HSE12 run on stannite-type SnZnCu2Se4, Co_Cu defect, 1-in-8 replacement (remark: doubtful: the moment doesn't fit the electron count, so bands are partly filled on this k-mesh) finished: computed widest gap in the density of states around E_F = 0.785 eV, computed highest occupied to lowest unoccupied eigenvalue gap = 0.000 eV, net spin magnetization integrated over the cell = 2.75 μ_B, maximum site-projected spin moment = 2.585 μ_B [observed: undoped SnZnCu2Se4 (I-4): band gap 1.0 eV]
HISS run on (11-20) Zr2Se surface in #194, 5.2 Å thick finished: computed E_gap = 0.0 eV
DFT (PBEsol) run on AgCo2NiF8, (010) film, about 10 Å thick (on the ordered crystal's own axes), with Cl for the outermost F finished: near-Fermi-level density of states (DOS, window half-width ≈ 0.2 eV) = 0.752 states/eV per atom, electron spin polarization in an energy window around E_F = -97.67 %, maximum site-projected spin moment = 2.810 μ_B
DFT (PBEsol) run on SrAuSbSe3 in P21/m finished: lowest Γ-point phonon frequency excluding acoustic modes (imaginary reported as negative) = 27.25 cm⁻¹